Computed values

Ta2W [Fmmm], +1.5% uniaxial deformation along [100] by LDA => density of states within about 0.2 eV of the Fermi level 0.859 states/eV per atom, mean Fermi velocity 5.987 10⁵ m/s, energy relative to the unstrained cell 2.910 meV/atom, uniaxial stress, positive in tension 3.693 GPa
W2SSe3 [P-6m2], ordered, space group P-6m2, 15% unlike pairs by GFN1-xTB (tight binding) => energy relative to the P3m1 order -7.173 meV/atom
CdZn3O4 [Cm], +1.5% biaxial strain in the (001) plane by HSE06@PBE => computed band gap 1.85 eV; vs expt.: CdZn3O4 (alloy, P63mc): band gap = 2.46 eV (film, near-band-edge luminescence)
AuInSn2 [P-3m1] by PBE => density of states within about 0.2 eV of the Fermi level 0.353 states/eV per atom, mean Fermi velocity 9.271 10⁵ m/s
NbMoRu3Co3 [Pm] by SevenNet-l3i5 (machine-learned potential) => lowest optical phonon at the zone centre (negative if imaginary) 65.10 cm⁻¹
RuPdGe [P4/nmm], (001) biaxial strain, ε = -1.5% by PET-OMat-S (machine-learned potential) => energy relative to the unstrained cell 2.715 meV/atom, mean in-plane stress, positive in tension -1.871 GPa
BeCd2ZnSe4 [Pm], (100) biaxial strain, ε = +0.75% by PBE0@PBE => computed smallest direct gap 2.534 eV
SnSiO4 [Cmmm], -0.5% uniaxial deformation along [100] by PBE+D3 => computed band gap 1.49 eV
high-temperature tetragonal niobium oxide phosphate, initialized in the P4/nmm phase by PBEsol => volume 12.1 Å³ per atom; vs expt.: NbPO5 (P4/n): volume = 11.97 Å³/atom (298 K, diffraction)
ZrRuSi2 [P4/mmm] by PBE => volume 15.3 Å³ per atom
Ag3Au5 [I4/mmm], (110) biaxial strain, ε = -1% by SevenNet-l3i5 (machine-learned potential) => energy relative to the unstrained cell 0.749 meV/atom, mean in-plane stress, positive in tension -0.704 GPa
WMoS4 [R3m], (0001) biaxial strain, ε = +2.25% by r²SCAN => electron effective mass 0.60 electron masses
Ta3PtSi4 [Pm] by vdW-DF => density of states within about 0.2 eV of the Fermi level 0.496 states/eV per atom
TiSiC2 [P63mc], -3% uniaxial deformation along [1-100] by PBE => hole mass (harmonic mean over directions) 0.501 m_e, energy relative to the unstrained cell 9.185 meV/atom, uniaxial stress, positive in tension -8.215 GPa
La2TiFeO6 [P4/mmm] by PBEsol => density of states within about 0.2 eV of the Fermi level 0.314 states/eV per atom, spin polarisation near the Fermi level -38.40 %, largest spin moment on one atom 2.715 μB
nickel [Im-3m] by EAM (force field) => volume 10.8 Å³ per atom; vs expt.: Ni (Fm-3m): volume = 10.94 Å³/atom (diffraction)
SnNbS2Se2 [P3m1] by PBE+D3(BJ) => density of states within about 0.2 eV of the Fermi level 0.407 states/eV per atom, shear modulus (Hill average) 24.74 GPa, Young's modulus (Hill average) 61.55 GPa, elastic constant C11 129.5 GPa, elastic constant C12 33.08 GPa, elastic constant C13 11.84 GPa
L12 MgAg3 [Pm-3m], (001) biaxial strain, ε = +1.5% by optB88-vdW (remark: doubtful) => energy relative to the unstrained cell 2.330 meV/atom
MgZnSbI [P3m1], in the MgZnAsI lattice by LDA => computed band gap 0.00 eV
Li2Mn6HgO12 [P-3] by PBE+U => lattice constant a 9.326 Å, lattice constant c 2.899 Å
InSbSe3 [R3m] by HSEsol => computed band gap 0.77 eV; vs expt.: InSbSe3 (α, orthorhombic): band gap = 1.1 eV
molybdenum disulphide, freestanding sheet, biaxially strained in plane by -0.8% by HSE06 => electron affinity 3.90 eV
WGe2O6 [C222] by PET-OMat-S (machine-learned potential) => lowest optical phonon at the zone centre (negative if imaginary) -314.0 cm⁻¹
V2SSe2Te [P3m1] by PBE+D3(BJ) => density of states within about 0.2 eV of the Fermi level 0.512 states/eV per atom, spin polarisation near the Fermi level -46.10 %, largest spin moment on one atom 0.848 μB